Within PET-OMAD-S (machine-learned potential), trigonal InAl₅As₃Sb₃ (P3m1) (ε_biax = -0.5% in the (11-20) plane) (remark: without LO-TO splitting) is found to have a maximum zone-center phonon frequency (no LO-TO splitting) of 357 cm⁻¹. NiAs-type PtSn was studied in DFT-HSE06 (remark: without LO-TO splitting), where its maximum zone-center phonon frequency (no LO-TO splitting) equals 194 cm⁻¹. Within r²SCAN+D4, Ba2Lu2O5 (P4/mmm) (-1.5% biaxial strain in the (001) plane) (remark: without LO-TO splitting) is found to have a maximum zone-center phonon frequency (no LO-TO splitting) of 717 cm⁻¹. coloradoite (HgTe) was studied in SOGGA (remark: without LO-TO splitting), where its maximum zone-center phonon frequency (no LO-TO splitting) equals 113 cm⁻¹. Measurements on HgTe (zinc blende, F-43m) find a highest zone-centre phonon of 116 cm⁻¹ (film, 1.5 K, resonant Raman scattering). Within Vashishta (force field), WZ InP (-2.4% strain applied along the [11-20] axis) (remark: without LO-TO splitting) is found to have a maximum zone-center phonon frequency (no LO-TO splitting) of 360 cm⁻¹. As measured, unstrained InP (zinc blende (B3), F-43m) has a highest zone-centre phonon of 306.9 cm⁻¹ (confocal micro-Raman). Within EAM (force field), TaNi5 (P-62m) (-1.5% uniaxial strain along [0001]) (remark: without LO-TO splitting) is found to have a maximum zone-center phonon frequency (no LO-TO splitting) of 314 cm⁻¹. ZrTiPt2Si2 (P-4m2) (-2.4% biaxial strain in the (100) plane, other dimensions held) was studied in r²SCAN+D3(BJ) (remark: without LO-TO splitting), where its maximum zone-center phonon frequency (no LO-TO splitting) equals 396 cm⁻¹. Within r²SCAN+D3(BJ), GeIBr2 (C2/m) (at 6 GPa) (remark: without LO-TO splitting) is found to have a maximum zone-center phonon frequency (no LO-TO splitting) of 339 cm⁻¹. BaCaIrAgN (Imma) (-0.5% biaxial strain in the (001) plane) was studied in DFT-PBEsol (remark: without LO-TO splitting), where its maximum zone-center phonon frequency (no LO-TO splitting) equals 906 cm⁻¹. Within DFT-r2SCAN, monoclinic NaLiCd₂I₆ (Cm) (remark: without LO-TO splitting) is found to have a maximum zone-center phonon frequency (no LO-TO splitting) of 191 cm⁻¹. rhombohedral Lu₂Ru₃Pt (R-3m) (using the La₂Ru₃Pt cell parameters) was studied in DFT-r2SCAN (remark: without LO-TO splitting), where its maximum zone-center phonon frequency (no LO-TO splitting) equals 200 cm⁻¹. orthorhombic SiO₂ (Ibam) (at p = 6 GPa) was studied in rVV10 (remark: without LO-TO splitting), where its maximum zone-center phonon frequency (no LO-TO splitting) equals 1014 cm⁻¹. Experiment gives SiO2 (P42/mnm) at ambient pressure a highest zone-centre phonon of 966.2 cm⁻¹ (Raman). Within vdW-DF2, monoclinic GeIBr (C2/m) (remark: without LO-TO splitting) is found to have a maximum zone-center phonon frequency (no LO-TO splitting) of 163 cm⁻¹. monoclinic Rb₂KTlCl₄ (P2/m) was studied in DFT-r2SCAN (remark: without LO-TO splitting), where its maximum zone-center phonon frequency (no LO-TO splitting) equals 153 cm⁻¹. Within PET-OMat-S (machine-learned potential), B19 TiAu (Pmma) (ε_biax = -2% in the (100) plane) (remark: without LO-TO splitting) is found to have a maximum zone-center phonon frequency (no LO-TO splitting) of 215 cm⁻¹. Within DFT-r2SCAN, orthorhombic CdSnAsSb (I2₁2₁2₁) (remark: without LO-TO splitting) is found to have a maximum zone-center phonon frequency (no LO-TO splitting) of 206 cm⁻¹. Within DFT-r2SCAN, Cs2ScAlTe4 (C2) (+1% biaxial strain in the (001) plane) (remark: without LO-TO splitting) is found to have a maximum zone-center phonon frequency (no LO-TO splitting) of 339 cm⁻¹. vacancy-ordered double perovskite Cs2HfBr6 (Fm-3m) was studied in DFT-PBEsol (remark: without LO-TO splitting), where its maximum zone-center phonon frequency (no LO-TO splitting) equals 198 cm⁻¹. Within DFT-r2SCAN, rhombohedral Ga₃B₂P₃Sb₂ (R3m) (ε_biax = +0.5% in the (0001) plane) (remark: without LO-TO splitting) is found to have a maximum zone-center phonon frequency (no LO-TO splitting) of 676 cm⁻¹. Within DFT-r2SCAN, orthorhombic Zn₃Se₂Te (Imm2) (under biaxial strain of +3% in the (001) plane, other dimensions fixed) (remark: without LO-TO splitting) is found to have a maximum zone-center phonon frequency (no LO-TO splitting) of 193 cm⁻¹. monoclinic NbVB₈ (C2/m) (at p = 3 GPa) was studied in DFT-PBEsol (remark: without LO-TO splitting), where its maximum zone-center phonon frequency (no LO-TO splitting) equals 903 cm⁻¹. Within DFT-r2SCAN, tetragonal AgZn₂AlTe₄ (I-42m) (at p = 1.5 GPa) (remark: without LO-TO splitting) is found to have a maximum zone-center phonon frequency (no LO-TO splitting) of 323 cm⁻¹. Within PET-MAD-S 1.6 (machine-learned potential), KNaSe6At2 (R3) (remark: without LO-TO splitting) is found to have a maximum zone-center phonon frequency (no LO-TO splitting) of 267 cm⁻¹. Within DFT-r2SCAN, La2CrMoO8 (C2) (+2% uniaxial strain along [001]) (remark: without LO-TO splitting) is found to have a maximum zone-center phonon frequency (no LO-TO splitting) of 887 cm⁻¹. KSeO4 (P-1) was studied in DFT-HSE06 (remark: without LO-TO splitting), where its maximum zone-center phonon frequency (no LO-TO splitting) equals 987 cm⁻¹. cubic RbCs₂As (Fm-3m) was studied in DFT (LDA) (remark: without LO-TO splitting), where its maximum zone-center phonon frequency (no LO-TO splitting) equals 95 cm⁻¹. cubic Zn₂Sn (Fm-3m) was studied in DFT-HSE06 (remark: without LO-TO splitting), where its maximum zone-center phonon frequency (no LO-TO splitting) equals 136 cm⁻¹. MgZn5CdSe7 (Cm) was studied in DFT-HSE06 (remark: without LO-TO splitting), where its maximum zone-center phonon frequency (no LO-TO splitting) equals 297 cm⁻¹. rhombohedral Hg₅S₃SeTe (R3m) was studied in DFT-PBEsol (remark: without LO-TO splitting), where its maximum zone-center phonon frequency (no LO-TO splitting) equals 268 cm⁻¹. Within DFT-r2SCAN, tetragonal TiAu₄ (I4/m) (+1.5% strain applied along the [100] axis) (remark: without LO-TO splitting) is found to have a maximum zone-center phonon frequency (no LO-TO splitting) of 204 cm⁻¹. Within PET-OMat-S (machine-learned potential), δ′-NbN (P63/mmc) (+1% biaxial strain in the (11-20) plane) (remark: without LO-TO splitting) is found to have a maximum zone-center phonon frequency (no LO-TO splitting) of 628 cm⁻¹. tetragonal Zr₃C₂N (I4/mmm) was studied in DFT-PBEsol (remark: without LO-TO splitting), where its maximum zone-center phonon frequency (no LO-TO splitting) equals 588 cm⁻¹.